First-principles data

When Nd2O2S in P-3m1 is calculated with DFT (r2SCAN), the formation energy is -3.38 eV/atom. Experimentally, it has a formation enthalpy of -1734 kJ/mol, or -3.594 eV/atom (powder, average of compiled experimental values).

When CoMoO(PO₄) in C2/c is calculated with DFT (r2SCAN), the density is 4.73 g/cm³, the energy above competing phases is 76 meV/atom and the cohesive energy is 5.40 eV/atom.

We ran DFT (r2SCAN) on PaAs2 in P4/nmm and found that its shear modulus is 63 GPa and its Young's modulus is 160 GPa.

When K3PO4 in I-42m is calculated with DFT (r2SCAN), the density is 2.54 g/cm³, the energy above competing phases is 75 meV/atom and the cohesive energy is 4.48 eV/atom. When K3PO4 (Pnma) is measured, the density is 2.6 g/cm³ (298 K).

We ran DFT (r2SCAN) on LaB2C2 in P4/mbm and found that its density of C p states at the Fermi level is 0.020 per eV per atom of any kind.

We ran DFT (r2SCAN) on Mg₃Hf₂Nb₂S₈ in Cm and found that its bulk modulus is 104 GPa.

When CrVTeBr₃ in Ima2 is calculated with r2SCAN+U+rVV10, the density is 4.90 g/cm³ and the states at Fermi level is 0.212 per eV per atom.

When Pb₂BrF₃ in P3̄m1 is calculated with DFT (PBE), the net magnetic moment is 0.00 μB/atom.

We ran r2SCAN+rVV10 on Tl₂CdSiTe₄ in I4̄2m and found that its density is 6.99 g/cm³, its energy above competing phases is -28 meV/atom and its cohesive energy is 2.96 eV/atom. In experiments on it, the density is 7.075 g/cm³ (tetragonal, X-ray density).

When PbF3 in P42/mcm is calculated with hybrid DFT (HSE06), the calculated least direct gap is 3.21 eV.

We ran DFT (r2SCAN) on CsEu₂Nb₃O₁₀ in P4/mmm (remark: the magnetic order is undecided) and found that its largest atomic moment is 6.63 μB, its magnetisation is 0.66 T, its size of the spin polarisation at Fermi level is 88 % and its lead of parallel spins over the best other order is 2 meV per magnetic atom.

We ran DFT (r2SCAN) on ordered Ga₀.₅Al₀.₅P in P4̄m2 and found that its net magnetic moment is 0.00 μB/atom.

We ran hybrid DFT (HSE06) on Cd2TiGeO6 in R-3 and found that its net magnetic moment is 0.00 μB/atom.

When Hf6CoIn in P4mm is calculated with DFT (r2SCAN), the net magnetic moment is 0.11 μB/atom.

When Ba₂La₂As₃ in I2₁3 is calculated with DFT (r2SCAN), the formation energy is -1.44 eV/atom.

We ran hybrid DFT (HSE06) on Cu₂MgSnS₄ in P4̄2m and found that its volume is 20.9 Å³/atom.